## ZrHfNbN3 (P3m1, #156), -0.75% biaxial strain in the (0001) plane
DFT-LDA results
cell volume per atom: 10.9 Å^3/atom

## ilmenite-type ZnSiO3 (R-3)
HSE03 results
cell volume per atom: 9.0 Å^3/atom
experimental value: ZnSiO3 (C2/c): volume = 11.05 Å³/atom (diffraction)

## AgPCO (P21/m, #11)
rVV10 results
cell volume per atom: 19.7 Å^3/atom

## PbGe2Te3 (Cm, #8), -2% biaxial strain in the (001) plane
DFT (PBEsol) results
cell volume per atom: 28.5 Å^3/atom

## Ca2MgH6 (P-3m1, #164)
HSE06 hybrid DFT results
cell volume per atom: 10.4 Å^3/atom

## Mg3Te2S (Cm)
r²SCAN+D3(BJ) results
cell volume per atom: 29.5 Å^3/atom

## alpha-VIr (Cmmm, #65)
HSE12s results
cell volume per atom: 13.3 Å^3/atom
experimental value: volume = 13.67 Å³/atom (diffraction)

## Cd7S4TeSe2 (Cm, #8)
r2SCAN meta-GGA results
cell volume per atom: 27.6 Å^3/atom